crystal  symmetry  theory  result  experiment
KHf$_3$Bi$_5$  P6$_3$/mcm  r²SCAN+rVV10  highest Γ-point phonon frequency without LO–TO splitting 229 cm⁻¹; min. optical phonon freq. 28 cm⁻¹; K vibrational wavenumber (in phase with its own images) 191 cm⁻¹  -
orthorhombic silicon disulfide  -  r2SCAN  highest Γ-point phonon frequency without LO–TO splitting 623 cm⁻¹; frequency of the most intense Raman mode in the 120–400 cm⁻¹ range 132 cm⁻¹; Raman efficiency of the most intense line between 120 and 400 cm⁻¹ 239.8 10⁻⁹ per cm and steradian; combined scattering efficiency of all Raman peaks from 120 to 400 cm⁻¹ (longitudinal optical phonons omitted) 403.0 10⁻⁹ per cm and steradian; Raman area ratio A$_{peak}$/A$_{total}$ (strongest peak within 120–400 cm⁻¹ over full spectrum) 25 %  highest zone-centre phonon = 630 cm⁻¹ (bulk chain structure of edge-sharing tetrahedra, Raman)
K$_2$Li$_2$SiSe$_4$  P2/c  r2SCAN  highest Γ-point phonon frequency without LO–TO splitting 449 cm⁻¹; position of the strongest Raman peak 219 cm⁻¹; differential Raman cross-section per unit volume of the most intense peak above 50 cm⁻¹ 402.5 10⁻⁹ per cm and steradian; total Raman dS/dΩ (non-LO modes with ω > 50 cm⁻¹) 880.5 10⁻⁹ per cm and steradian; integrated intensity of the strongest Raman peak relative to the total above 50 cm⁻¹ (LO modes excluded) 46 %  -
RbBrF  I4/mmm  r²SCAN+rVV10  highest Γ-point phonon frequency without LO–TO splitting 294 cm⁻¹; frequency of the most intense Raman mode in the 120–400 cm⁻¹ range 248 cm⁻¹; Raman efficiency of the most intense line between 120 and 400 cm⁻¹ 769.8 10⁻⁹ per cm and steradian; combined scattering efficiency of all Raman peaks from 120 to 400 cm⁻¹ (longitudinal optical phonons omitted) 839.6 10⁻⁹ per cm and steradian; Raman area ratio A$_{peak}$/A$_{total}$ (strongest peak within 120–400 cm⁻¹ over full spectrum) 82 %  -
KY(CN$_2$)$_2$  R$\bar{3}$m  r2SCAN  highest Γ-point phonon frequency without LO–TO splitting 2242 cm⁻¹; frequency of the most intense Raman mode in the 120–400 cm⁻¹ range 136 cm⁻¹; Raman efficiency of the most intense line between 120 and 400 cm⁻¹ 327.4 10⁻⁹ per cm and steradian; combined scattering efficiency of all Raman peaks from 120 to 400 cm⁻¹ (longitudinal optical phonons omitted) 609.0 10⁻⁹ per cm and steradian; Raman area ratio A$_{peak}$/A$_{total}$ (strongest peak within 120–400 cm⁻¹ over full spectrum) 41 %  -
RbGaBr4  Pnma  r²SCAN+rVV10  highest Γ-point phonon frequency without LO–TO splitting 294 cm⁻¹  -
K$_2$CdP$_2$O$_7$  C2/c  r2SCAN  highest Γ-point phonon frequency without LO–TO splitting 1160 cm⁻¹; frequency of the most intense Raman mode in the 120–400 cm⁻¹ range 258 cm⁻¹; Raman efficiency of the most intense line between 120 and 400 cm⁻¹ 25.5 10⁻⁹ per cm and steradian; combined scattering efficiency of all Raman peaks from 120 to 400 cm⁻¹ (longitudinal optical phonons omitted) 39.9 10⁻⁹ per cm and steradian; Raman area ratio A$_{peak}$/A$_{total}$ (strongest peak within 120–400 cm⁻¹ over full spectrum) 17 %  -
rubidium tantalate (RbTaO$_3$)  R3m  r2SCAN  highest Γ-point phonon frequency without LO–TO splitting 535 cm⁻¹; Raman efficiency of the most intense line between 120 and 400 cm⁻¹ 1984.0 10⁻⁹ per cm and steradian; combined scattering efficiency of all Raman peaks from 120 to 400 cm⁻¹ (longitudinal optical phonons omitted) 6342.5 10⁻⁹ per cm and steradian; Raman area ratio A$_{peak}$/A$_{total}$ (strongest peak within 120–400 cm⁻¹ over full spectrum) 27 %  -
Lu$_3$YOs$_2$  P4/mmm  r2SCAN  highest Γ-point phonon frequency without LO–TO splitting 160 cm⁻¹; min. optical phonon freq. 49 cm⁻¹; Y vibrational wavenumber (in phase with its own images) 79 cm⁻¹  -
Cs2CdSnF6  Fm-3m  r²SCAN+rVV10  highest Γ-point phonon frequency without LO–TO splitting 443 cm⁻¹; frequency of the most intense Raman mode in the 120–400 cm⁻¹ range 295 cm⁻¹; Raman efficiency of the most intense line between 120 and 400 cm⁻¹ 11.2 10⁻⁹ per cm and steradian; combined scattering efficiency of all Raman peaks from 120 to 400 cm⁻¹ (longitudinal optical phonons omitted) 11.8 10⁻⁹ per cm and steradian; integrated intensity of the strongest Raman peak between 120 and 400 cm⁻¹ relative to the total above 50 cm⁻¹ (LO modes excluded) 4 %  -
sodium antimonite (NaSbO$_2$)  C2/m  r2SCAN  highest Γ-point phonon frequency without LO–TO splitting 683 cm⁻¹; position of the strongest Raman peak 496 cm⁻¹; differential Raman cross-section per unit volume of the most intense peak above 50 cm⁻¹ 1322.5 10⁻⁹ per cm and steradian; total Raman dS/dΩ (non-LO modes with ω > 50 cm⁻¹) 4501.4 10⁻⁹ per cm and steradian; integrated intensity of the strongest Raman peak relative to the total above 50 cm⁻¹ (LO modes excluded) 29 %  -
Na5TiNb3O12  P3  r2SCAN  highest Γ-point phonon frequency without LO–TO splitting 884 cm⁻¹; Raman efficiency of the most intense line between 120 and 400 cm⁻¹ 541.7 10⁻⁹ per cm and steradian; combined scattering efficiency of all Raman peaks from 120 to 400 cm⁻¹ (longitudinal optical phonons omitted) 3719.6 10⁻⁹ per cm and steradian; Raman area ratio A$_{peak}$/A$_{total}$ (strongest peak within 120–400 cm⁻¹ over full spectrum) 7 %  -
LaAlH6  R-3m  r2SCAN  highest Γ-point phonon frequency without LO–TO splitting 1686 cm⁻¹; min. optical phonon freq. -144 cm⁻¹  -
LaTiNbO$_6$  Cm  r2SCAN  highest Γ-point phonon frequency without LO–TO splitting 794 cm⁻¹; frequency of the most intense Raman mode in the 120–400 cm⁻¹ range 122 cm⁻¹; Raman efficiency of the most intense line between 120 and 400 cm⁻¹ 482.3 10⁻⁹ per cm and steradian; combined scattering efficiency of all Raman peaks from 120 to 400 cm⁻¹ (longitudinal optical phonons omitted) 1317.6 10⁻⁹ per cm and steradian; Raman area ratio A$_{peak}$/A$_{total}$ (strongest peak within 120–400 cm⁻¹ over full spectrum) 19 %  -
Ba(N$_3$)I  P2$_1$/m  r2SCAN  highest Γ-point phonon frequency without LO–TO splitting 2123 cm⁻¹; frequency of the most intense Raman mode in the 120–400 cm⁻¹ range 181 cm⁻¹; Raman efficiency of the most intense line between 120 and 400 cm⁻¹ 275.4 10⁻⁹ per cm and steradian; combined scattering efficiency of all Raman peaks from 120 to 400 cm⁻¹ (longitudinal optical phonons omitted) 572.0 10⁻⁹ per cm and steradian; integrated intensity of the strongest Raman peak between 120 and 400 cm⁻¹ relative to the total above 50 cm⁻¹ (LO modes excluded) 31 %  -
calcium zirconium borate (CaZr(BO$_3$)$_2$)  R$\bar{3}$  r2SCAN  highest Γ-point phonon frequency without LO–TO splitting 1239 cm⁻¹; frequency of the most intense Raman mode in the 120–400 cm⁻¹ range 384 cm⁻¹; Raman efficiency of the most intense line between 120 and 400 cm⁻¹ 62.5 10⁻⁹ per cm and steradian; combined scattering efficiency of all Raman peaks from 120 to 400 cm⁻¹ (longitudinal optical phonons omitted) 84.8 10⁻⁹ per cm and steradian; Raman area ratio A$_{peak}$/A$_{total}$ (strongest peak within 120–400 cm⁻¹ over full spectrum) 30 %  -
BaCa$_2$Cl$_6$  P$\bar{3}$1m  r²SCAN+rVV10  highest Γ-point phonon frequency without LO–TO splitting 254 cm⁻¹; frequency of the most intense Raman mode in the 120–400 cm⁻¹ range 254 cm⁻¹; Raman efficiency of the most intense line between 120 and 400 cm⁻¹ 20.7 10⁻⁹ per cm and steradian; combined scattering efficiency of all Raman peaks from 120 to 400 cm⁻¹ (longitudinal optical phonons omitted) 59.3 10⁻⁹ per cm and steradian; Raman area ratio A$_{peak}$/A$_{total}$ (strongest peak within 120–400 cm⁻¹ over full spectrum) 25 %  -
molybdenum difluoride dioxide (MoO$_2$F$_2$)  Fmm2  r²SCAN+rVV10  highest Γ-point phonon frequency without LO–TO splitting 902 cm⁻¹; frequency of the most intense Raman mode in the 120–400 cm⁻¹ range 351 cm⁻¹; Raman efficiency of the most intense line between 120 and 400 cm⁻¹ 138.3 10⁻⁹ per cm and steradian; combined scattering efficiency of all Raman peaks from 120 to 400 cm⁻¹ (longitudinal optical phonons omitted) 446.2 10⁻⁹ per cm and steradian; Raman area ratio A$_{peak}$/A$_{total}$ (strongest peak within 120–400 cm⁻¹ over full spectrum) 10 %  -
TlGa$_2$Cl$_7$  C2  r2SCAN  highest Γ-point phonon frequency without LO–TO splitting 406 cm⁻¹; frequency of the most intense Raman mode in the 120–400 cm⁻¹ range 361 cm⁻¹; Raman efficiency of the most intense line between 120 and 400 cm⁻¹ 119.5 10⁻⁹ per cm and steradian; combined scattering efficiency of all Raman peaks from 120 to 400 cm⁻¹ (longitudinal optical phonons omitted) 313.8 10⁻⁹ per cm and steradian; Raman area ratio A$_{peak}$/A$_{total}$ (strongest peak within 120–400 cm⁻¹ over full spectrum) 24 %  -
MgIn$_2$Br$_4$  Fd$\bar{3}$m  r2SCAN  highest Γ-point phonon frequency without LO–TO splitting 278 cm⁻¹; frequency ω of the phonon with the highest infrared intensity 268 cm⁻¹; IR intensity ratio I$_{max}$/ΣI 66 %; maximum IR mode intensity 747 km/mol per formula unit; total integrated infrared absorption intensity per unit volume 4.47 km/mol per Å³  -
scandium aluminate (ScAlO$_3$)  R3c  r²SCAN+rVV10  highest Γ-point phonon frequency without LO–TO splitting 727 cm⁻¹; frequency of the most intense Raman mode in the 120–400 cm⁻¹ range 275 cm⁻¹; Raman efficiency of the most intense line between 120 and 400 cm⁻¹ 24.5 10⁻⁹ per cm and steradian; combined scattering efficiency of all Raman peaks from 120 to 400 cm⁻¹ (longitudinal optical phonons omitted) 100.7 10⁻⁹ per cm and steradian; Raman area ratio A$_{peak}$/A$_{total}$ (strongest peak within 120–400 cm⁻¹ over full spectrum) 12 %  -
KInCl$_4$  Pnna  r2SCAN  highest Γ-point phonon frequency without LO–TO splitting 340 cm⁻¹; frequency of the most intense Raman mode in the 120–400 cm⁻¹ range 310 cm⁻¹; Raman efficiency of the most intense line between 120 and 400 cm⁻¹ 121.2 10⁻⁹ per cm and steradian; combined scattering efficiency of all Raman peaks from 120 to 400 cm⁻¹ (longitudinal optical phonons omitted) 285.4 10⁻⁹ per cm and steradian; Raman area ratio A$_{peak}$/A$_{total}$ (strongest peak within 120–400 cm⁻¹ over full spectrum) 24 %  -
BiPaO4  R-3m  r²SCAN+rVV10  highest Γ-point phonon frequency without LO–TO splitting 591 cm⁻¹; frequency of the most intense Raman mode in the 120–400 cm⁻¹ range 370 cm⁻¹; Raman efficiency of the most intense line between 120 and 400 cm⁻¹ 64.6 10⁻⁹ per cm and steradian; combined scattering efficiency of all Raman peaks from 120 to 400 cm⁻¹ (longitudinal optical phonons omitted) 64.6 10⁻⁹ per cm and steradian; Raman area ratio A$_{peak}$/A$_{total}$ (strongest peak within 120–400 cm⁻¹ over full spectrum) 5 %  -
potassium iodate (KIO$_3$)  R3  r2SCAN  highest Γ-point phonon frequency without LO–TO splitting 797 cm⁻¹; Raman efficiency of the most intense line between 700 and 1400 cm⁻¹ 1039.1 10⁻⁹ per cm and steradian; combined scattering efficiency of all Raman peaks from 700 to 1400 cm⁻¹ (longitudinal optical phonons omitted) 2279.9 10⁻⁹ per cm and steradian; Raman area ratio A$_{peak}$/A$_{total}$ (strongest peak within 700–1400 cm⁻¹ over full spectrum) 33 %  -
Li$_2$PdIn  F$\bar{4}$3m  r2SCAN  highest Γ-point phonon frequency without LO–TO splitting 376 cm⁻¹; min. optical phonon freq. 137 cm⁻¹; phonon ω$_{rms}$ 242 cm⁻¹  -
Hf$_2$ZrTiH$_4$  Cmmm  r2SCAN  highest Γ-point phonon frequency without LO–TO splitting 1368 cm⁻¹; min. optical phonon freq. 93 cm⁻¹; H vibrational wavenumber (in phase with its own images) 1277 cm⁻¹  -
HfRuH$_3$  Cmcm  r2SCAN  highest Γ-point phonon frequency without LO–TO splitting 1785 cm⁻¹; min. optical phonon freq. 87 cm⁻¹; H vibrational wavenumber (in phase with its own images) 1147 cm⁻¹  -
CsGaS$_2$-mC16  C2/c  r²SCAN+rVV10  highest Γ-point phonon frequency without LO–TO splitting 393 cm⁻¹; frequency of the most intense Raman mode in the 120–400 cm⁻¹ range 352 cm⁻¹; Raman efficiency of the most intense line between 120 and 400 cm⁻¹ 398.7 10⁻⁹ per cm and steradian; combined scattering efficiency of all Raman peaks from 120 to 400 cm⁻¹ (longitudinal optical phonons omitted) 706.7 10⁻⁹ per cm and steradian; Raman area ratio A$_{peak}$/A$_{total}$ (strongest peak within 120–400 cm⁻¹ over full spectrum) 47 %  -
K3Be2ZnSb3  P-6m2  r2SCAN  highest Γ-point phonon frequency without LO–TO splitting 438 cm⁻¹; frequency ω of the phonon with the highest infrared intensity 438 cm⁻¹; IR intensity ratio I$_{max}$/ΣI 73 %; maximum IR mode intensity 1616 km/mol per formula unit; total integrated infrared absorption intensity per unit volume 8.44 km/mol per Å³  -
yttrium bromide (YBr$_3$)  R$\bar{3}$  r²SCAN+rVV10  highest Γ-point phonon frequency without LO–TO splitting 222 cm⁻¹; frequency of the most intense Raman mode in the 120–400 cm⁻¹ range 160 cm⁻¹; Raman efficiency of the most intense line between 120 and 400 cm⁻¹ 204.4 10⁻⁹ per cm and steradian; combined scattering efficiency of all Raman peaks from 120 to 400 cm⁻¹ (longitudinal optical phonons omitted) 255.5 10⁻⁹ per cm and steradian; Raman area ratio A$_{peak}$/A$_{total}$ (strongest peak within 120–400 cm⁻¹ over full spectrum) 46 %  -
SrIn2P2  P63/mmc  r2SCAN  highest Γ-point phonon frequency without LO–TO splitting 285 cm⁻¹; min. optical phonon freq. 37 cm⁻¹; Sr vibrational wavenumber (in phase with its own images) 116 cm⁻¹  -
bismuth oxychloride (BiOCl)  Pnma  r²SCAN+rVV10  highest Γ-point phonon frequency without LO–TO splitting 502 cm⁻¹; frequency of the most intense Raman mode in the 120–400 cm⁻¹ range 150 cm⁻¹; Raman efficiency of the most intense line between 120 and 400 cm⁻¹ 930.7 10⁻⁹ per cm and steradian; combined scattering efficiency of all Raman peaks from 120 to 400 cm⁻¹ (longitudinal optical phonons omitted) 2117.9 10⁻⁹ per cm and steradian; Raman area ratio A$_{peak}$/A$_{total}$ (strongest peak within 120–400 cm⁻¹ over full spectrum) 32 %  -